When InSb (F-43m) is measured, the shear modulus is 24.2 GPa (zincblende, isotropic polycrystal average), the Young's modulus is 61.9 GPa (zincblende, isotropic polycrystal average), the C11 is 67.2 GPa (ZnS type, single crystal, adiabatic), the C12 is 36.45 GPa (zincblende), the C44 is 30.2 GPa (cubic ZnS structure) and the Poisson's ratio is 0.298 (isotropic average of measured elastic constants). PBEsol gives InSb an isotropic shear modulus μ (Hill approximation) of 19.81 GPa, a polycrystalline Young's modulus (Hill) of 51.44 GPa, a C11 of 60.28 GPa, a C12 of 33.75 GPa, a C44 of 25.91 GPa and a ν_VRH of 0.299.
PET-MAD-S 1.6 (machine-learned potential) gives Ca2Sc2AlSe6 (C2/m, monoclinic) an isotropic shear modulus μ (Hill approximation) of 35.95 GPa, a polycrystalline Young's modulus (Hill) of 87.03 GPa, a largest normal-mode wavenumber at the simulation cell's Brillouin-zone center of 306.0 cm-1, a ΔE_mix vs. C2/m Ca2Sc3Se6 and C2/m Ca2Al3Se6 of -0.110 meV atom⁻¹, a ν_VRH of 0.210 and a longitudinal sound velocity vl (polycrystalline) of 4.839 km s⁻¹.
PBEsol gives SnGeSi2O8 (Pm) an isotropic shear modulus μ (Hill approximation) of 142.6 GPa, a polycrystalline Young's modulus (Hill) of 358.6 GPa and a ν_VRH of 0.257.
MACE-MPA-0 (machine-learned potential) gives MgYNi2Si2 (P-3m1, trigonal) an isotropic shear modulus μ (Hill approximation) of 62.94 GPa, a polycrystalline Young's modulus (Hill) of 157.1 GPa, a C11 of 223.6 GPa, a C12 of 72.80 GPa, a C13 of 46.97 GPa and a C33 of 168.3 GPa.
PET-MAD-S 1.6+D3(BJ) (machine-learned potential) gives B2TeSeS2 (P-1, triclinic) an isotropic shear modulus μ (Hill approximation) of 6.85 GPa, a polycrystalline Young's modulus (Hill) of 17.25 GPa, a largest normal-mode wavenumber at the simulation cell's Brillouin-zone center of 929.5 cm-1 and a ν_VRH of 0.259.
SevenNet-0 (machine-learned potential) gives LaBiO2Se (P21/m) an isotropic shear modulus μ (Hill approximation) of 23.57 GPa, a polycrystalline Young's modulus (Hill) of 63.05 GPa, a ν_VRH of 0.337, a longitudinal sound velocity vl (polycrystalline) of 3.660 km s⁻¹, a polycrystalline shear wave velocity of 1.814 km s⁻¹ and a ΘD (elastic) of 218.8 K.
MACE-MPA-0 (machine-learned potential) gives ZrTa3Al2C2 (P3m1, trigonal) an isotropic shear modulus μ (Hill approximation) of 104.5 GPa, a polycrystalline Young's modulus (Hill) of 262.2 GPa, a C11 of 323.1 GPa, a C12 of 120.1 GPa, a C13 of 108.3 GPa and a C33 of 288.3 GPa.
HSE06 predicts that Mg3HgTe4 (P-43m) has an isotropic shear modulus μ (Hill approximation) of 13.89 GPa, a polycrystalline Young's modulus (Hill) of 37.14 GPa, a C11 of 49.31 GPa, a C12 of 32.35 GPa, a C44 of 19.33 GPa and a ν_VRH of 0.337.
PET-OMat-S (machine-learned potential) predicts that Zr4NbC4 (I4/m, tetragonal) has an isotropic shear modulus μ (Hill approximation) of 135.0 GPa, a polycrystalline Young's modulus (Hill) of 325.2 GPa, a C11 of 378.6 GPa, a C12 of 81.44 GPa, a C13 of 89.61 GPa and a C33 of 369.8 GPa.
PET-OMat-S (machine-learned potential) gives Hf2PtSi3 (Fmmm, orthorhombic) an isotropic shear modulus μ (Hill approximation) of 39.72 GPa, a polycrystalline Young's modulus (Hill) of 109.9 GPa, a largest normal-mode wavenumber at the simulation cell's Brillouin-zone center of 500.9 cm-1, a ν_VRH of 0.384, a longitudinal sound velocity vl (polycrystalline) of 4.475 km s⁻¹ and a polycrystalline shear wave velocity of 1.945 km s⁻¹.
PET-OMAD-S (machine-learned potential) predicts that In2GeSTe2 (P3m1, trigonal) has an isotropic shear modulus μ (Hill approximation) of 18.50 GPa, a polycrystalline Young's modulus (Hill) of 49.61 GPa, a C11 of 79.66 GPa, a C12 of 39.77 GPa, a C13 of 43.19 GPa and a C33 of 60.13 GPa.
PET-MAD-S 1.6 (machine-learned potential) gives La3RhPt2Sn3 (P-62m, hexagonal) an isotropic shear modulus μ (Hill approximation) of 41.26 GPa, a polycrystalline Young's modulus (Hill) of 106.7 GPa, a C11 of 131.6 GPa, a C12 of 47.11 GPa, a C13 of 70.85 GPa and a C33 of 139.3 GPa.
PET-MAD-S 1.6 (machine-learned potential) predicts that LN-type ZnTiO3 has an isotropic shear modulus μ (Hill approximation) of 75.84 GPa, a polycrystalline Young's modulus (Hill) of 200.1 GPa, a C11 of 324.1 GPa, a C12 of 159.9 GPa, a C13 of 115.4 GPa and a C33 of 256.4 GPa.
PET-OMat-S (machine-learned potential) predicts that W2Ru6Si3Ge (I4mm) has an isotropic shear modulus μ (Hill approximation) of 115.0 GPa, a polycrystalline Young's modulus (Hill) of 300.4 GPa, a largest normal-mode wavenumber at the simulation cell's Brillouin-zone center of 379.2 cm-1, a ΔE_mix vs. P4/mmm WRu3Si2 and P4/mmm WRu3Ge2 of 9.659 meV atom⁻¹, a ν_VRH of 0.306 and a longitudinal sound velocity vl (polycrystalline) of 5.975 km s⁻¹.
PET-OMat-S (machine-learned potential) predicts that Ni3Cu2Al5 (Cmmm) has an isotropic shear modulus μ (Hill approximation) of 53.38 GPa, a polycrystalline Young's modulus (Hill) of 142.2 GPa, a ν_VRH of 0.332, a longitudinal sound velocity vl (polycrystalline) of 6.030 km s⁻¹, a polycrystalline shear wave velocity of 3.024 km s⁻¹ and a ΘD (elastic) of 435.6 K.
MEAM (force field) gives MnFe5Ni4 (P4/mmm, tetragonal) an isotropic shear modulus μ (Hill approximation) of 62.00 GPa, a polycrystalline Young's modulus (Hill) of 166.1 GPa, a C11 of 299.8 GPa, a C12 of 86.15 GPa, a C13 of 129.7 GPa and a C33 of 266.2 GPa.
SevenNet-l3i5 (machine-learned potential) gives V4Cr3 (Cm, monoclinic) an isotropic shear modulus μ (Hill approximation) of 49.93 GPa, a polycrystalline Young's modulus (Hill) of 139.2 GPa, a ν_VRH of 0.394, a longitudinal sound velocity vl (polycrystalline) of 6.459 km s⁻¹, a polycrystalline shear wave velocity of 2.703 km s⁻¹ and a ΘD (elastic) of 392.3 K.
MACE-MPA-0 (machine-learned potential) gives In5ScN6 (Pmm2, orthorhombic) an isotropic shear modulus μ (Hill approximation) of 44.60 GPa, a polycrystalline Young's modulus (Hill) of 118.0 GPa, a largest normal-mode wavenumber at the simulation cell's Brillouin-zone center of 581.1 cm-1, a ν_VRH of 0.323, a longitudinal sound velocity vl (polycrystalline) of 5.292 km s⁻¹ and a polycrystalline shear wave velocity of 2.704 km s⁻¹.
PBEsol predicts that Cs2SrZn2S4 (C2/m, monoclinic) has an isotropic shear modulus μ (Hill approximation) of 17.70 GPa, a polycrystalline Young's modulus (Hill) of 43.93 GPa, a ν_VRH of 0.241, a longitudinal sound velocity vl (polycrystalline) of 3.521 km s⁻¹ and a polycrystalline shear wave velocity of 2.057 km s⁻¹.
EAM (force field) gives Ta2Ti2Cu3 (P3m1, trigonal) an isotropic shear modulus μ (Hill approximation) of 29.45 GPa, a polycrystalline Young's modulus (Hill) of 81.66 GPa, a largest normal-mode wavenumber at the simulation cell's Brillouin-zone center of 346.6 cm-1, a ΔE_mix vs. P6/mmm Ta4Cu3 and P6/mmm Ti4Cu3 of 70.91 meV atom⁻¹, a ν_VRH of 0.386 and a longitudinal sound velocity vl (polycrystalline) of 3.958 km s⁻¹.
MACE-MPA-0 (machine-learned potential) predicts that Ni3Cu7 (C2/m, monoclinic) has an isotropic shear modulus μ (Hill approximation) of 56.08 GPa, a polycrystalline Young's modulus (Hill) of 148.7 GPa, a ν_VRH of 0.326, a longitudinal sound velocity vl (polycrystalline) of 4.954 km s⁻¹, a polycrystalline shear wave velocity of 2.517 km s⁻¹ and a ΘD (elastic) of 370.5 K.
PET-OMAD-S (machine-learned potential) predicts that TiNb3Mo2Al4 (P1, triclinic) has an isotropic shear modulus μ (Hill approximation) of 65.84 GPa, a polycrystalline Young's modulus (Hill) of 172.0 GPa, a largest normal-mode wavenumber at the simulation cell's Brillouin-zone center of 368.0 cm-1, a ΔE_mix vs. C2/m Ti2MoAl2 and C2/m Nb2MoAl2 of -3.934 meV atom⁻¹, a ν_VRH of 0.306 and a longitudinal sound velocity vl (polycrystalline) of 6.015 km s⁻¹.
r²SCAN predicts that K3H2F (Immm) has an isotropic shear modulus μ (Hill approximation) of 13.26 GPa, a polycrystalline Young's modulus (Hill) of 32.47 GPa, a ν_VRH of 0.224, a longitudinal sound velocity vl (polycrystalline) of 4.524 km s⁻¹, a polycrystalline shear wave velocity of 2.697 km s⁻¹ and a ΘD (elastic) of 322.2 K.
MACE-MPA-0 (machine-learned potential) predicts that Fe3Co5Ni2 (Cm, monoclinic) has an isotropic shear modulus μ (Hill approximation) of 63.75 GPa, a polycrystalline Young's modulus (Hill) of 169.6 GPa, a ν_VRH of 0.330, a longitudinal sound velocity vl (polycrystalline) of 5.423 km s⁻¹, a polycrystalline shear wave velocity of 2.734 km s⁻¹ and a ΘD (elastic) of 406.9 K.